Calculated properties

| Compound | Symmetry | System | Method | Mean atomic volume [Å³ per atom] | lab value |
|---|---|---|---|---|---|
| Li<sub>3</sub>Ba<sub>3</sub>Sn<sub>2</sub>As | P-6m2 | nonmagnetic calculation | r2SCAN meta-GGA | 31 | - |
| PtSnTe | P213 | - | r2SCAN meta-GGA | 23 | - |
| K<sub>2</sub>Lu<sub>2</sub>Bi<sub>2</sub>F | I4/mmm | - | r2SCAN meta-GGA | 30 | - |
| BaMg<sub>2</sub>Ga<sub>2</sub>N<sub>4</sub> | Cm | - | r2SCAN meta-GGA | 13 | - |
| orthorhombic AlFr3Cl6 | #57 | - | r2SCAN+rVV10 | 33 | - |
| YSeS | P2<sub>1</sub>/c | - | r2SCAN meta-GGA | 22 | - |
| PdHg<sub>4</sub> | Im-3m | nonmagnetic calculation | r2SCAN+rVV10 | 24 | - |
| Li<sub>2</sub>V<sub>5</sub>F<sub>12</sub> | P2 | - | DFT (PBE) | 12 | - |
| zinc metaphosphate (ZnP<sub>2</sub>O<sub>6</sub>) | I-42m | - | r2SCAN meta-GGA | 19 | ZnP2O6 (C2/c): volume 11.31 Å³/atom (diffraction) |
| Li<sub>5</sub>Fe<sub>2</sub>O<sub>8</sub> | P2 | - | r2SCAN+U | 9 | - |
| MgPo | P42/mnm | - | HSEsol | 38 | - |
| rubidium hydroxide (RbOH) | Cmc2<sub>1</sub> | - | r2SCAN meta-GGA | 16 | - |
| MnNi<sub>6</sub>AlH | P4mm | - | r2SCAN meta-GGA | 10 | - |
| cesium uranyl bromide (Cs<sub>2</sub>UO<sub>2</sub>Br<sub>4</sub>) | P2<sub>1</sub>/c | - | r2SCAN+rVV10 | 33 | volume 33.03 Å³/atom (100 K, diffraction) |
| ThNi<sub>3</sub>Pt<sub>2</sub> | Amm2 | - | r2SCAN meta-GGA | 16 | - |
| ZrCuSn | Pnma | - | r2SCAN meta-GGA | 19 | - |